Computed values

We ran hybrid DFT (HSE06) on 2H-vanadium ditelluride and found that its maximum spin magnetic moment on a single atom is 1.459 μB.

We ran DD-PBE0+SOC on tetragonal thallium fluoride [P4/nmm] and found that its calculated energy band gap is 3.96 eV.

When orthorhombic ordered In0.25Ga0.5Al0.25P [Pmm2] is calculated with DFT (r2SCAN), the theoretical density is 3.892 g/cm^3, the mean nearest-neighbour (NN) spacing is 2.386 Å, the lattice constant a is 3.931 Å, the unit cell dimension b is 7.871 Å, the c is 5.586 Å and the mean nearest-neighbour (NN) distance of phosphorus for a coordination number of 4 is 2.414 Å.

When Bi2O2Se [I4/mmm] (at 5 GPa) is calculated with DFT (PBEsol), the wavenumber of the lowest-lying optical phonon at the Brillouin zone centre (negative if imaginary) is 74.79 1/cm, the direction-averaged lattice contribution to the thermal conductivity at room temperature is 5.195 W m-1 K-1, the lattice thermal conductivity κ_⊥ (normal to c) at room temperature is 6.278 W m-1 K-1, the lattice thermal conductivity in the c direction at room temperature is 3.028 W m-1 K-1 and the orientation-averaged phonon thermal conductivity at room temperature for isotopically pure material is 5.274 W m-1 K-1. As measured, Bi2O2Se (I4/mmm) at ambient pressure has a thermal conductivity of 1 W/(m K) (polycrystal, 295 K, measured total). As measured, Bi2O2Se (I4/mmm) at ambient pressure has a thermal conductivity of 1.74 W/(m K) (single crystal, in the basal plane, 300 K, frequency-domain thermoreflectance) and a thermal conductivity of 0.92 W/(m K) (single crystal, along c, 300 K, frequency-domain thermoreflectance).

When monoclinic LaSc2F3At6 [Cm] (using the LaY2F3At6 cell parameters) is calculated with optB88-vdW, the calculated energy band gap is 1.52 eV.

When tetragonal ordered In0.2Ga0.4Al0.4As [I-4m2] is calculated with PBEsol0, the atomic volume is 23.3 A^3/atom.

When cubic MnIrCo4 [F-43m] is calculated with DFT-LDA, the calculated energy band gap is 0.00 eV.

When orthorhombic ScZnInO4 [Imma] is calculated with DFT (PBEsol), the atomic volume is 12.2 A^3/atom.

When Sc2BiAsO6 [R3m] is calculated with DFT (PBEsol), the Debye temperature Θ_D from the average sound velocity is 333.4 K.

When Hf3TiRh4As4 [P-43m] is calculated with AM05, the formation energy per atom is -0.94 eV/atom.

We ran DFT (r2SCAN) on monoclinic ordered CaS0.8Se0.2 [C2/m] (remark: without LO-TO splitting) and found that its highest optical phonon frequency at Γ is 280 1/cm.

We ran SevenNet-l3i5 (machine-learned potential) on trigonal Pt3AuInSn [P3m1] and found that its atomic volume is 17.9 A^3/atom.